Computed values

Y2Br3 [C2/m] by r2SCAN+rVV10 → computed E_g (direct) 0.92 eV
BiLiO2 [C2/c, #15] by HSE06 → computed E_g (direct) 3.73 eV, ρ 5.41 g/cm3, energy relative to the most stable decomposition products 40 meV per atom
F6PbTh [Pmc21, #26] by r2SCAN+rVV10 → computed E_g (direct) 5.59 eV
scheelite-type IKO4 by r2SCAN+rVV10 → computed E_g (direct) 3.09 eV
GeMgP2 [P41212, #92] by HSE06 → computed E_g (direct) 2.32 eV [experiment: GeMgP2 (sphalerite, F-43m): band gap = 2.0 eV]
Cu2Se3Si [Cc, #9] by HSE06 → computed E_g (direct) 1.45 eV
KLiP2S6 [P1] by HSE06 → computed E_g (direct) 3.67 eV
Cl11Cs2Li5Zn2 [R3, #146] by r²SCAN → computed E_g (direct) 5.30 eV
AlCoSb2Se6 [Pmn21, #31] by HSE06 → computed E_g (direct) 1.63 eV
F8GePb [R-3, #148] by HSE06 → computed E_g (direct) 4.71 eV
chalcopyrite AgFeSe2 [I-42d] by HSE06 → computed E_g (direct) 1.82 eV, ρ 5.42 g/cm3
AsAu3HgO4 [P1, #1] by HSE06+D3 → computed E_g (direct) 1.19 eV, ρ 11.10 g/cm3, energy relative to the most stable decomposition products 240 meV per atom
stannite Cu2MgS4Sn by HSE06 → computed E_g (direct) 1.58 eV, ρ 3.96 g/cm3, energy relative to the most stable decomposition products -9 meV per atom [experiment: band gap = 1.6 eV]
BrCl3VZn [Pmc21, #26] by r2SCAN+U → computed E_g (direct) 1.99 eV
Mg2(OH)3Cl [Pm] by HSE06 → computed E_g (direct) 5.52 eV
PtRb2Se2 [Immm, #71] by HSE06 → computed E_g (direct) 2.69 eV
AsO2 [C2/c, #15] by r2SCANh → computed E_g (direct) 3.53 eV, ρ 5.75 g/cm3, energy relative to the most stable decomposition products 102 meV per atom
Ca2CuO2Cl2 [I4/mmm] by r2SCAN+rVV10 → computed E_g (direct) 1.26 eV
zinc-blende AgI by HSEsol → computed E_g (direct) 2.35 eV, ρ 5.69 g/cm3 [experiment: band gap = 2.8 eV (zincblende), density = 5.67 g/cm³ (sphalerite)]
Cu2CdI4 [I-42m] by HSE06 → computed E_g (direct) 2.65 eV, computed electronic band gap E_g with SOC included 2.39 eV
AlO3Pb [R3, #146] by HSE06 → computed E_g (direct) 1.82 eV
AuNa5O3 [Cccm, #66] by HSE06 → computed E_g (direct) 1.83 eV
BaHf2O6Yb [Pmc21, #26] by HSE06 → computed E_g (direct) 2.38 eV, ρ 9.16 g/cm3, energy relative to the most stable decomposition products 35 meV per atom
CsI [Amm2, #38] by PBE → computed E_g (direct) 2.50 eV [experiment: CsI (Pm-3m): band gap = 6.2 eV]